Within r2SCAN+rVV10, a (001)-oriented surface of LiPaO3 (I41/amd, No. 141) is found to have a VBM depth below vacuum of 4.95 eV.

Within optB86b-vdW, HfBi (P4/nmm) is found to have a computed energy band gap of 0.00 eV.

Within r²SCAN, orthorhombic MgSiN2 (Pna21) is found to have a mass density of 3.15 g cm⁻³, a decomposition energy ΔE_d (compound minus competing phases) of -215 meV/atom and a cohesive energy (E_coh) of 5.36 eV per atom. Experiment gives it a density of 3.12 g/cm³ (X-ray density, X-ray powder diffraction).

AuP5O13 (P21, No. 4) was studied in r2SCAN+rVV10, where its K_0 equals 47 GPa.

Within r2SCAN+U, Ba4Mn4(P2NO6)(P2O7)3 (P1, No. 1) is found to have an atomic volume of 13.2 Å3/atom.

A (510)-oriented surface of SiCl2 (Cmcm, No. 63) was studied in r2SCAN+rVV10, where its surface energy γ equals 0.07 J/m2.

Within DD-r2SCANH with spin-orbit coupling, LiBaAl3N4 (P42/m, No. 84) is found to have an offset of the lowest direct gap above the band gap computed with DD-r²SCANH of 0.10 eV.

Within r2SCAN+U, KGdZn6Ni12O32 (Cm, No. 8) (remark: the magnetic order is undecided) is found to have a maximum local magnetic moment of 6.79 μB, a net magnetization of 0.15 T and an energetic preference for ferromagnetism over the lowest-lying alternative ordering of 0.0 meV per magnetic atom.

Within r²SCAN, Ti7MoN8 (Cmmm) is found to have a K_0 of 303 GPa.

The (01-15) surface of Ga5Al3SiO14 (R3) was studied in r²SCAN, where its surface energy γ equals 1.53 J/m2.

Within r²SCAN, the (100) surface of WReO6 (Fm-3m) is found to have a r2SCAN E_ads(H2, molecular) of -0.13 eV.

Within r²SCAN, a (10-11)-oriented surface of Sn2(CN2)3 (R-3c, No. 167) is found to have a surface energy γ of 0.32 J/m2.

A (0001)-oriented surface of Cd2Hf5N4 (P63/mmc, No. 194) was studied in r²SCAN, where its work function φ equals 4.31 eV.

Within r2SCAN+rVV10, the (001) surface of VO(AsO4) (P4/n) is found to have a semi-local DFT ionization potential (IP) of 8.44 eV and an electron affinity (semilocal DFT) of 5.95 eV.

Within r²SCAN, Ag4Mg8ZnAl3Te16 (P1, No. 1) is found to have a mass density of 4.53 g cm⁻³, a decomposition energy ΔE_d (compound minus competing phases) of 33 meV/atom, a cohesive energy (E_coh) of 3.01 eV per atom and a density of states at the Fermi level of 0.39 per eV per atom.

NaGeB3 (R-3m, No. 166) was studied in r²SCAN, where its clamped-ion permittivity ε_∞ computed with the r2SCAN functional equals 7.13.

Cu2SiS3 (Cmc21, No. 36) was studied in r²SCAN, where its computed energy band gap equals 1.56 eV. In the lab, Cu2SiS3 (Cc) shows a band gap of 2.56 eV (powder).

Ge2IrO6 (Cmmm) was studied in r²SCAN, where its K_0 equals 269 GPa.

Within r²SCAN, BaNb2WO6 (Amm2, No. 38) (without spin polarization) is found to have a ΔH_f of -2.74 eV per atom.

GaAl3Sb4 (P-43m) was studied in HSE, where its computed minimum direct band gap equals 1.34 eV and its computed SOC-corrected band gap equals 0.90 eV.

Within r²SCAN, a (001)-oriented surface of Ba2PtAu2 (Amm2, No. 38) is found to have a surface energy γ of 0.33 J/m2.

AgMgGe22O46 (P-1, No. 2) was studied in HSE, where its computed energy band gap equals 2.19 eV.

Within r²SCAN, CsHf3Ru3Ir8Sb2 (P4/mmm) is found to have a mass density of 14.20 g cm⁻³, a decomposition energy ΔE_d (compound minus competing phases) of 128 meV/atom, a cohesive energy (E_coh) of 6.48 eV per atom and a density of states at the Fermi level of 0.79 per eV per atom.

Within RPBE, the (110) surface of RhPdCu2ZnAl3 (P4mm) is found to have an energy of hydrogen adsorption with the revised Perdew–Burke–Ernzerhof (RPBE) functional of -0.19 eV.

Within r2SCAN+rVV10, CsV8MoSn6Sb5 (Cmmm, No. 65) is found to have a net spin moment of 0.00 μB per atom.

Within r²SCAN, Sr6Ge2V3O16 (I4/mmm) (remark: the magnetic order is undecided) is found to have a maximum local magnetic moment of 0.85 μB, a net magnetization of 0.11 T, an abs((N_↑ − N_↓)/(N_↑ + N_↓)) at E_F of 98 % and an energetic preference for ferromagnetism over the lowest-lying alternative ordering of 0.0 meV per magnetic atom.

Within HSE, alpha-AgVO3 (C2/c, No. 15) is found to have a computed energy band gap of 3.13 eV.

A (10-10)-oriented surface of Na3AgY4CdF18 (P3, No. 143) was studied in r²SCAN, where its surface energy γ equals 0.60 J/m2.

Within GGA-PBEsol, Pr6Y17Mg4Pt7 (P63mc, No. 186) is found to have a ΔH_f of -0.59 eV per atom.

La2TeO6 (P1, No. 1) was studied in r²SCAN, where its mass density equals 6.05 g cm⁻³, its decomposition energy ΔE_d (compound minus competing phases) equals 20 meV/atom and its cohesive energy (E_coh) equals 5.74 eV per atom.

CuAu-ordered Ga2SbAs (P-4m2, No. 115) was studied in r2SCAN+rVV10, where its atomic volume equals 25.4 Å3/atom.

Within HSE, NaSnP (R-3m, No. 166) is found to have a computed minimum direct band gap of 0.68 eV.